Crystal	Space group	Case	Theory	Remark	Result	experiment
AsIn$_5$Sb$_4$	I$\bar{4}$	-	DFT-PBEsol	-	ΔE$_f$ -0.09 eV atom⁻¹	-
Ir$_6$MoTa$_5$	Cm	mid pair	DFT-HSE06	-	density of states within about 0.4 eV of the Fermi energy 0.542 states/eV per atom	-
Hg$_2$MgS$_3$	Cmc2$_1$	-	PET-MAD-S 1.6 (machine-learned potential)	-	G$_{VRH}$ 15.95 GPa; polycrystalline Young's modulus (Hill) 43.65 GPa; maximum zone-centre phonon frequency ω$_{max}$ of the modelled cell 345.1 cm^-1; VRH Poisson's ratio 0.368; polycrystalline longitudinal sound velocity 3.639 km/s; S-wave velocity of the polycrystalline material 1.661 km/s	-
Cd$_3$Hg$_2$Te$_5$	Cm	point defect $\mathrm{Sb_{Te}}$ (site 2 of 5), 1-in-15 replacement	DFT-HSE06	doubtful: it includes the strain energy of another functional's geometry	substitutional energy 1.83 eV	-
beta-GaSe	P63/mmc	Nb substituting for Ga, 1 in 16	DFT-PBEsol	-	calculated max. energy gap near E$_F$ 0.215 eV; calculated highest occupied to lowest unoccupied eigenvalue gap 0.215 eV	undoped GaSe (P63/mmc): band gap = 2.0 eV
1T-vanadium diselenide	-	point defect $\mathrm{Bi_{Se}}$, 1-in-18 replacement	r2SCAN+D3(BJ)	doubtful: the cells may differ in a second way, such as a distortion that only some of them made, so their differences needn't come from the stated change	density of states within about 0.4 eV of the Fermi energy 0.453 states/eV per atom; spin polarization near the Fermi level 57.62 %; total spin magnetic moment of the cell 11.09 Bohr magnetons; largest local spin magnetic moment μ$_{spin}$ 1.486 Bohr magnetons	-
Bi$_2$CdSn	I$\bar{4}$2d	point defect $\mathrm{Sn_{Cd}}^{×}$, periodic cell with 32 atoms	DFT-PBEsol	-	density of states within about 0.4 eV of the Fermi energy 0.235 states/eV per atom	-
Fr$_2$Se	Fm$\bar{3}$m	-	GAM	-	compression modulus 11 GPa	-
GaLaRh	P4/nmm	(100) slab, 6.4 Å slab	WC	doubtful: it includes the strain energy of another functional's geometry	surface energy σ 1.19 J/m²	-
BaMg$_2$S$_3$	Immm	(010) slab, 10.3 Å slab	HSEsol	-	calculated minimum direct band gap 3.008 eV	-
Al$_4$Ge$_2$Y$_3$	P31m	point defect $\mathrm{Ga_{Ge}}$, 1-in-6 replacement	r2SCAN+SOC	-	density of states within about 0.4 eV of the Fermi energy 0.398 states/eV per atom	-
Co$_2$Te$_2$Y$_7$	Imm2	point defect $\mathrm{S_{Te}}$ (8-fold site), 1-in-6 replacement	SevenNet-l3i5 (machine-learned potential)	-	substitutional energy -0.54 eV	-
Cr$_4$Mo$_2$V$_3$	P$\bar{3}$m1	(10$\bar{1}$0) slab, 3.6 Å slab	DFT-r2SCAN	-	surface energy σ 3.29 J/m²	-
Ba$_2$F$_6$Mg	P$\bar{3}$m1	(10$\bar{1}$0) slab, 9.9 Å slab	DFT-PBEsol	-	calculated E$_g$ 5.23 eV	-
AsC$_2$Hf$_4$Sb	P$\bar{6}$m2	point defect $\mathrm{Ti_{Hf}}$ (site 1 of 2), 1-in-16 replacement	WC	doubtful: it includes the strain energy of another functional's geometry	substitutional energy 0.29 eV	-
Co$_5$Ir$_4$	I4/mmm	(110) slab, 11.0 Å slab	optPBE-vdW	doubtful: it includes the strain energy of another functional's geometry	surface energy σ 2.79 J/m²	-
Nb$_2$PtTi	P4$_2$/mmc	point defect $\mathrm{Sc_{Ti}}$, 1-in-8 replacement	DFT-PBEsol	-	density of states within about 0.4 eV of the Fermi energy 0.867 states/eV per atom	-
OTi$_2$Zn	Cmcm	(001) slab, 10.3 Å slab	DFT-r2SCAN	-	electron work function 3.65 eV	-
La$_6$P$_2$S$_3$Si	C2/m	point defect $\mathrm{Si_{P}}^{×}$, periodic cell with 36 atoms	DFT-HSE06	-	density of states within about 0.4 eV of the Fermi energy 0.244 states/eV per atom	-
Al$_6$Sc$_2$Y	P6/mmm	-	PET-OMat-S (machine-learned potential)	-	average volume per atom 19.3 Å³/atom	-
C$_2$SSc$_4$Se	P$\bar{6}$m2	-	DFT-PBEsol	-	compression modulus 130 GPa	-
Ba$_3$O$_9$Sc$_2$Zr	P$\bar{3}$m1	point defect $\mathrm{Y_{Sc}}$, 1-in-4 replacement	BEEF-vdW	doubtful: it includes the strain energy of another functional's geometry	substitutional energy 0.40 eV	-
Ba$_3$In$_2$Pd$_7$	C2/m	(100) slab, 9.4 Å slab	AM05	doubtful: it includes the strain energy of another functional's geometry	surface energy σ 0.95 J/m²	-
Cd$_4$S$_3$Te	Cm	(010) slab, 8.5 Å slab	DFT-PBEsol	-	ionization potential (IP) 5.82 eV	-
TaMo8	I4/mmm	Pb substituting for Mo (next to 6 Mo and 2 Ta), 1 in 24	DFT-r2SCAN	-	density of states within about 0.4 eV of the Fermi energy 0.569 states/eV per atom	-
CoMn$_2$O$_6$	-	two-dimensional crystal	HISS	-	ionization potential (IP) 10.30 eV	-
Cu$_2$MnO$_5$	C2/m	-	DFT-r2SCAN	-	unit cell dimension a 9.250 Å; unit cell dimension b 6.444 Å; c lattice constant 8.169 Å	-
AlGa$_3$In$_3$Sb$_7$	P1	-	DFT-r2SCAN	-	unit cell dimension a 4.465 Å; unit cell dimension b 7.729 Å; c lattice constant 13.42 Å	-
Hf$_3$N$_5$TiZr	R3m	point defect $\mathrm{C_{N}}$ (site 2 of 5), 1-in-20 replacement	MACE-MPA-0 (machine-learned potential)	-	substitutional energy 1.18 eV	-
Ru$_2$Ti$_3$W	-	thin (110)-oriented layer, thickness of about 9 Å, with substitution of the outermost Ru by Ir	vdW-DF-cx	-	calculated E$_g$ 0.00 eV	-
CuIrRu	-	thin (101)-oriented layer, ~10 Å thick	HISS	-	calculated E$_g$ 0.00 eV	-
Al$_7$Cu$_2$NiPt$_2$	Cm	point defect $\mathrm{Au_{Cu}}$ (next to 8 Al), dopant: Au, 12.5%	DFT-PBEsol	-	⟨d⟩ from the doped site to its 8 NNs 2.609 Å; relative change in mean atomic volume 1.017 %	-